First-principles data

[PET-MAD-S 1.6 (machine-learned potential)] Hf3Ti4N7 (No. 166) (remark: without LO-TO splitting): maximum zone-center phonon frequency (no LO-TO splitting) = 560 1/cm
[r²SCAN] ordered GaTe0.5Se0.5, two-dimensional (2D) nanosheet, +2% uniaxial strain in its plane, at right angles to a shortest lattice vector (remark: without LO-TO splitting): maximum zone-center phonon frequency (no LO-TO splitting) = 289 1/cm
[PET-OMAD-S (machine-learned potential)] vacancy-ordered double perovskite Cs2PdCl6 (No. 225), on the lattice of Cs2PdBr6 (remark: without LO-TO splitting): maximum zone-center phonon frequency (no LO-TO splitting) = 332 1/cm; vs measured: unstrained Cs2PdCl6 (Fm-3m): highest zone-centre phonon 338 cm⁻¹ (powder, far-infrared ATR peak)
[MACE-MPA-0 (machine-learned potential)] BaSrIrO4 (I4mm) (remark: without LO-TO splitting): maximum zone-center phonon frequency (no LO-TO splitting) = 555 1/cm
[PET-OMat-S (machine-learned potential)] Na4VO4 (No. 82) (remark: without LO-TO splitting): maximum zone-center phonon frequency (no LO-TO splitting) = 752 1/cm
[PET-OMAD-S (machine-learned potential)] TiW (Pm-3m), -1% biaxial strain in the (001) plane (remark: without LO-TO splitting): maximum zone-center phonon frequency (no LO-TO splitting) = 270 1/cm
[PET-OMAD-S (machine-learned potential)] TiSi (No. 65), +3% biaxial strain in the (001) plane (remark: without LO-TO splitting): maximum zone-center phonon frequency (no LO-TO splitting) = 359 1/cm
[SevenNet-l3i5 (machine-learned potential)] Ga2AlAsSb2 (No. 156), +1.5% biaxial strain in the (0001) plane, other dimensions held (remark: without LO-TO splitting): maximum zone-center phonon frequency (no LO-TO splitting) = 303 1/cm
[GGA-PBEsol] w-BN (remark: without LO-TO splitting): maximum zone-center phonon frequency (no LO-TO splitting) = 1117 1/cm; vs measured: BN (hexagonal, AA' stacking, P63/mmc): highest zone-centre phonon 1367 cm⁻¹ (infrared spectroscopy)
[GGA-PBEsol] PdNiSi (F-43m) (remark: without LO-TO splitting): maximum zone-center phonon frequency (no LO-TO splitting) = 294 1/cm
[GGA-PBE] α-quartz GeO2, +2.4% biaxial strain in the (0001) plane, other dimensions held (remark: without LO-TO splitting): maximum zone-center phonon frequency (no LO-TO splitting) = 885 1/cm; vs measured: unstrained GeO2 (P3121): highest zone-centre phonon 960 cm⁻¹ (Raman)
[r²SCAN] ordered InSe0.5S0.5, two-dimensional (2D) nanosheet (remark: without LO-TO splitting): maximum zone-center phonon frequency (no LO-TO splitting) = 289 1/cm
[PET-OMAD-S (machine-learned potential)] GeHfCSn (R3m) (remark: without LO-TO splitting): maximum zone-center phonon frequency (no LO-TO splitting) = 687 1/cm
[GGA-PBE] InS, sheet, +1.5% uniaxial strain in its plane, at right angles to a shortest lattice vector, other dimensions held (remark: without LO-TO splitting): maximum zone-center phonon frequency (no LO-TO splitting) = 274 1/cm
[r²SCAN] WN2 (P-6m2), -1% uniaxial strain along [1-100] (remark: without LO-TO splitting): maximum zone-center phonon frequency (no LO-TO splitting) = 1087 1/cm
[GGA-PBEsol] CsLiMoSe4 (No. 216) (remark: without LO-TO splitting): maximum zone-center phonon frequency (no LO-TO splitting) = 360 1/cm
[PET-OMat-S (machine-learned potential)] MnZr2Al (No. 225) (remark: without LO-TO splitting): maximum zone-center phonon frequency (no LO-TO splitting) = 307 1/cm
[SevenNet-0 (machine-learned potential)] RuCoPtRh (P4mm) (remark: without LO-TO splitting): maximum zone-center phonon frequency (no LO-TO splitting) = 311 1/cm
[PET-OMat-S (machine-learned potential)] Pb2FeTaO6 (No. 123) (remark: without LO-TO splitting): maximum zone-center phonon frequency (no LO-TO splitting) = 703 1/cm
[GGA-PBE] inverse perovskite Sc3AlC (remark: without LO-TO splitting): maximum zone-center phonon frequency (no LO-TO splitting) = 450 1/cm
[PET-OMAD-S+D3(BJ) (machine-learned potential)] ordered In0.5Ga0.5S (No. 187) (remark: without LO-TO splitting): maximum zone-center phonon frequency (no LO-TO splitting) = 337 1/cm
[DFT-LDA] NiO (No. 131), -2% uniaxial strain along [100] (remark: without LO-TO splitting): maximum zone-center phonon frequency (no LO-TO splitting) = 693 1/cm; vs measured: unstrained NiO (R-3m): highest zone-centre phonon 398.6 cm⁻¹ (295 K, infrared reflectivity)
[PET-OMat-S (machine-learned potential)] ZrTaCoSi2 (I-4m2) (remark: without LO-TO splitting): maximum zone-center phonon frequency (no LO-TO splitting) = 502 1/cm
[PET-OMAD-S+D3(BJ) (machine-learned potential)] chalcopyrite BeSnAs2 (No. 122), +1% uniaxial strain along [110] (remark: without LO-TO splitting): maximum zone-center phonon frequency (no LO-TO splitting) = 555 1/cm
[vdW-DF2] MoSe2, two-dimensional (2D) nanosheet (remark: without LO-TO splitting): maximum zone-center phonon frequency (no LO-TO splitting) = 309 1/cm
[GGA-PBEsol] chalcopyrite AgGaS2 (No. 122) (remark: without LO-TO splitting): maximum zone-center phonon frequency (no LO-TO splitting) = 352 1/cm; vs measured: highest zone-centre phonon 368.3 cm⁻¹ (E(TO) mode)
[PET-OMAD-S (machine-learned potential)] Cu3Se2 (No. 99) (remark: without LO-TO splitting): maximum zone-center phonon frequency (no LO-TO splitting) = 232 1/cm
[MACE-MPA-0 (machine-learned potential)] IrPt2NiSi4 (Pm) (remark: without LO-TO splitting): maximum zone-center phonon frequency (no LO-TO splitting) = 410 1/cm
[PET-OMat-S (machine-learned potential)] GeBiSbSe4 (I-4m2) (remark: without LO-TO splitting): maximum zone-center phonon frequency (no LO-TO splitting) = 143 1/cm
[MACE-MPA-0 (machine-learned potential)] TiAlN2 (No. 123) (remark: without LO-TO splitting): maximum zone-center phonon frequency (no LO-TO splitting) = 497 1/cm
[r²SCAN] spinel CdGa2O4 (remark: without LO-TO splitting): maximum zone-center phonon frequency (no LO-TO splitting) = 721 1/cm
[MACE-MPA-0+D3(BJ) (machine-learned potential)] InGaPAs (No. 25), +0.75% biaxial strain in the (001) plane (remark: without LO-TO splitting): maximum zone-center phonon frequency (no LO-TO splitting) = 317 1/cm